rhombohedral CdBi2Se [R-3m] was studied in r2SCAN+rVV10, where its mean atomic volume equals 32.5 Å³ per atom.
Within r2SCAN, hexagonal Y3Cu2Si4 [P-62m] is found to have a mean atomic volume of 18.7 Å³ per atom.
orthorhombic Ti2NbB4 [Pmm2] was studied in PBEsol, where its mean atomic volume equals 9.7 Å³ per atom.
Within r2SCAN, o'-P2O5 [Pnma] is found to have a mean atomic volume of 11.7 Å³ per atom. Experiment gives it a volume of 11.50 Å³/atom (233 K, diffraction).
monoclinic Ca7Hg5O6Br12 [Pm] was studied in r2SCAN+rVV10, where its mean atomic volume equals 24.7 Å³ per atom.
tetragonal LiInTe2 [P-4m2] was studied in r2SCAN+rVV10, where its mean atomic volume equals 32.5 Å³ per atom.
Within r2SCAN+rVV10, tetragonal BaBi [P4/mmm] is found to have a mean atomic volume of 37.7 Å³ per atom.
rhombohedral CaSnF6 [R-3] was studied in r2SCAN+rVV10, where its mean atomic volume equals 14.9 Å³ per atom.
Within r2SCAN, VP [P-6m2] is found to have a mean atomic volume of 13.2 Å³ per atom. When VP (P63/mmc) is measured, the volume is 13.62 Å³/atom (diffraction).
Within r2SCAN+rVV10, orthorhombic K2LiBAs2 [Pmmn] is found to have a mean atomic volume of 22.6 Å³ per atom.
EuTiN2 [R-3m] was studied in r2SCAN, where its mean atomic volume equals 12.2 Å³ per atom.
Within r2SCAN+rVV10, orthorhombic RbAu2 [Pmma] is found to have a mean atomic volume of 27.1 Å³ per atom.
Within optB86b-vdW, orthorhombic SnI2 [Pmma] is found to have a mean atomic volume of 41.0 Å³ per atom.
hexagonal La2Cu2Br [P-6m2] was studied in r2SCAN, where its mean atomic volume equals 26.1 Å³ per atom.
LiInSi2O6 [C2/c] was studied in r2SCAN, where its mean atomic volume equals 11.3 Å³ per atom. In the lab, it shows a volume of 11.19 Å³/atom (diffraction).
Within r2SCAN+rVV10, rhombohedral Tl2GeSe2 [R-3m] is found to have a mean atomic volume of 27.4 Å³ per atom.
Within r2SCAN, Na5Li5Sb2 [P-3m1] is found to have a mean atomic volume of 25.1 Å³ per atom.
NdSb2 [Cmce] was studied in r2SCAN+rVV10, where its mean atomic volume equals 29.2 Å³ per atom.
Within r2SCAN+rVV10, monoclinic NaCu2S2 [C2/m] is found to have a mean atomic volume of 17.1 Å³ per atom.
Within r2SCAN, NZP-type RbHf2(PO4)3 is found to have a mean atomic volume of 14.7 Å³ per atom.
Within r2SCAN, hexagonal CaCuAs [P6_3/mmc] is found to have a mean atomic volume of 19.8 Å³ per atom.
Within r2SCAN, tetragonal Mg2TiIr5B2 [P4/mbm] is found to have a mean atomic volume of 13.2 Å³ per atom.
hexagonal Ba3NbN3 [P6_3/m] was studied in r2SCAN+rVV10, where its mean atomic volume equals 24.2 Å³ per atom.
Within PBEsol, CsPd5CdS2 [P4/mmm] is found to have a mean atomic volume of 19.0 Å³ per atom.